Calculated properties

Al$_2$InBAs$_4$ (#160), neutral $\mathrm{As_{Al}}$ defect (site 2 of 2), 32-atom host supercell, chemical potentials taken from the elemental phases / DFT-r2SCAN (remark: doubtful) / defect formation energy 2.59 eV
rocksalt lead monoselenide (#225) / TASK / calculated E$_{gap}$ 1.43 eV; vs measured: band gap 0.26 eV (295 K, optical absorption edge)